Simulation summary

[r2SCAN] tetragonal MgHf₄Ru₅ in P4/mmm, 99Ru Mössbauer resonance: mean isomer shift against Ru metal = -0.16 mm/s
[r2SCAN] orthorhombic MnAs₃ in Pnma: theoretical band gap = 0.00 eV
[r²SCAN+U+rVV10] rhombohedral Li₂TlMnBr₆ in R-3: largest spin moment within a sphere = 4.49 μB
[r2SCAN] β-TiFeH in Pmma: volume = 9.8 Å³ per atom
[r2SCAN] orthorhombic KNaAl₂O(AsO₄)₂ in Pnma: volume = 12.9 Å³ per atom; vs experiment: volume = 12.90 Å³/atom (diffraction)
[r²SCAN+U] monoclinic CaPuGe₂O₇ in C2: electrons per atom (filled shells, Pu 6d) = 1.4, band centre from the valence band top (filled shells, Pu 6d) = -3.44 eV, electrons per atom (filled shells, Pu 5f) = 4.7, band centre from the valence band top (filled shells, Pu 5f) = -1.30 eV, electrons per atom (filled shells, Ge 4s) = 0.5, band centre from the valence band top (filled shells, Ge 4s) = -7.49 eV
[r2SCAN] triclinic RbZn₂(SeO₃)₂(OH) in P-1: distance to the next valence band = 0.01 eV
[r2SCAN] tetragonal La₂FeAgN in P4/mmm: theoretical band gap = 0.00 eV